crystal & space group & case & method & remark & result & observed \\
\hline
mcbirneyite (copper(II) orthovanadate) & - & - & HSE & - & theoretical largest E$_g$ near the Fermi energy 2.802 eV; theoretical ε(lowest unoccupied) − ε(highest occupied) 2.802 eV; maximum atom-resolved spin moment 0.768 μ_B & band gap 2.18 eV (powder, diffuse reflectance) \\
ZnAlGaSe4 & Imma & - & B3PW91 & - & enthalpy of mixing ΔH$_{mix}$ from the Fd$\bar{3}$m end members ZnGa$_2$Se$_4$ and ZnAl$_2$Se$_4$ 1.183 meV/atom & - \\
CuInSSe & I2$_1$2$_1$2$_1$ & substitutional Zn on the Cu site (ZnCu), 1 out of 8 & r²SCAN & - & theoretical ε(lowest unoccupied) − ε(highest occupied) 0.000 eV & - \\
B1 zirconium monocarbide & - & substitutional F on the C site (FC), 1 out of 16 & r²SCAN & - & substitutional energy -3.72 eV & - \\
Mg$_2$ScZn$_9$ & C2/m & neutral vacancy on the Mg sublattice (VMg), 36-atom host supercell & r²SCAN & - & average outward displacement of the defect's nearest neighbors -0.030 Å; maximum host-atom displacement Δr$_{max}$ 0.097 Å & - \\
CsRbAu$_2$ & Amm2 & - & GGA-PBEsol & - & volume 36.4 Å^3/atom & - \\
In$_5$N$_2$As$_3$ & Cm & substitutional S on the N site (SN), 1 out of 6 & HISS & - & near-Fermi-level density of states (DOS, window half-width ≈ 0.4 eV) 0.099 states/eV per atom & - \\
(001) SrAg$_2$GeS$_4$ surface & I222 & film 3.8 angstroms in thickness & mBEEF & - & EA 3.69 eV & - \\
V$_3$Cu$_2$ & Fmmm & - & GGA-PBEsol & doubtful: it relaxed to a cell whose proportions differ from the given one's by over 8% & near-Fermi-level density of states (DOS, window half-width ≈ 0.4 eV) 0.759 states/eV per atom & - \\
Co$_7$Ni & Fm$\bar{3}$m & - & HSE & - & formation enthalpy -0.17 eV/atom & - \\
Cd2STe & Cm & - & MS1 & - & theoretical band gap E$_g$ 0.28 eV & - \\
Ca$_2$Pd$_3$Sb & P6$_3$/mmc & - & TASK & - & near-Fermi-level density of states (DOS, window half-width ≈ 0.4 eV) 0.463 states/eV per atom & - \\
MgMnBi2S4Br2 & C2/m & neutral Br vacancy, 30-atom cell & r²SCAN & not the ground state; doubtful: the moment doesn't fit the electron count, so bands are partly filled on this k-mesh & total spin moment m$_s$ of the cell 14.89 μ_B; maximum atom-resolved spin moment 4.489 μ_B & - \\
K$_4$AgAuP$_2$ & C2/m & neutral P on the Ag site (PAg), 32-atom host supercell & HSE & - & theoretical largest E$_g$ near the Fermi energy 1.358 eV; theoretical ε(lowest unoccupied) − ε(highest occupied) 1.358 eV & - \\
BaCuBi & P$\bar{6}$m2 & substitutional Cd on the Cu site (CdCu), 1 out of 8 & DFT-LDA & - & substitutional energy 0.00 eV & - \\
Pt$_2$Ni$_6$Ge$_3$Si$_5$ & Pm & neutral vacancy on the Ni sublattice (VNi) (site 5 of 6), 32-atom host supercell & HSE & - & near-Fermi-level density of states (DOS, window half-width ≈ 0.4 eV) 0.238 states/eV per atom & - \\